Computed values

When Ti (Fm-3m) is calculated with PET-MAD-S 1.6 (machine-learned potential), the bulk modulus is 86 GPa. In the lab, Ti (α (hcp), P63/mmc) shows a bulk modulus of 105.1 GPa.
When rhombohedral BiFe2O6Ru (R3, rhombohedral) is calculated with CHGNet 0.3.0 (machine-learned potential), the bulk modulus is 97 GPa.
We ran PET-OMAD-S (machine-learned potential) on NaGe3 (Pm-3m) and found that its bulk modulus is 52 GPa.
When tetragonal Fe2Ni2Pt (I4mm, tetragonal) is calculated with PET-OMat-S (machine-learned potential), the bulk modulus is 190 GPa.
When CuAu2AgSn4 (P2/m) is calculated with SevenNet-l3i5 (machine-learned potential), the bulk modulus is 67 GPa.
We ran GGA-PBE on CdSe (Fm-3m) and found that its bulk modulus is 61 GPa. Experimentally, it has a bulk modulus of 74 GPa (6-coordinate, high-pressure phase).
We ran PET-OMAD-S (machine-learned potential) on tetragonal Ba3S6Sc2 (I4/mmm, tetragonal) and found that its bulk modulus is 51 GPa.
We ran GGA-PBEsol on rock-salt ZrN (Fm-3m) and found that its bulk modulus is 270 GPa. In experiments on it, the bulk modulus is 248 GPa.
We ran PET-OMat-S (machine-learned potential) on trigonal Co2CuIn (P3m1, trigonal) and found that its bulk modulus is 116 GPa.
When cubic AlCu2Zr (Fm-3m, cubic) (on the lattice of ZrCu2Cd) is calculated with GGA-PBE, the bulk modulus is 92 GPa.
We ran PET-OMat-S (machine-learned potential) on monoclinic Ga8KSc (C2/m, monoclinic) and found that its bulk modulus is 47 GPa.
When Na2TaNbO6 (Fm-3m) is calculated with GGA-PBEsol, the bulk modulus is 201 GPa.
When CsCl-type RhZr is calculated with r²SCAN, the bulk modulus is 175 GPa.
When TaNbP2 (Imm2) is calculated with LDA, the bulk modulus is 218 GPa.
We ran MACE-MPA-0 (machine-learned potential) on monoclinic C5Pb2Sn3 (C2, monoclinic) and found that its bulk modulus is 81 GPa.
When trigonal Cd4Hg2S3Se3 (P3m1, trigonal) is calculated with MACE-MPA-0 (machine-learned potential), the bulk modulus is 44 GPa.
We ran MACE-MPA-0 (machine-learned potential) on monoclinic cadmium metastannate (CdSnO3) (Cm, monoclinic) and found that its bulk modulus is 120 GPa. In the lab, CdSnO3 (phase not stated) shows a bulk modulus of 185 GPa.
We ran PET-OMAD-S (machine-learned potential) on hexagonal AgAu (P-6m2, hexagonal) and found that its bulk modulus is 140 GPa.
We ran GGA-PBEsol on cubic AlCo (Pm-3m, cubic) (on the lattice of TiCo) and found that its bulk modulus is 112 GPa. As measured, unstrained AlCo (Pm-3m) has a bulk modulus of 162 GPa.
We ran PET-MAD-S 1.6+D3(BJ) (machine-learned potential) on rhombohedral AlN2Y (R-3m, rhombohedral) and found that its bulk modulus is 192 GPa.
We ran PW91 on L12 Ir3Ta and found that its bulk modulus is 324 GPa.
We ran PET-MAD-S 1.6 (machine-learned potential) on InGaAlP3 (P3m1) (on the lattice of InGaAlAs3) and found that its bulk modulus is 47 GPa.
We ran GGA-PBE on NaSnSb (P4/nmm) and found that its bulk modulus is 24 GPa.
When trigonal Ge7Pb (P3m1, trigonal) is calculated with MACE-MPA-0 (machine-learned potential), the bulk modulus is 61 GPa.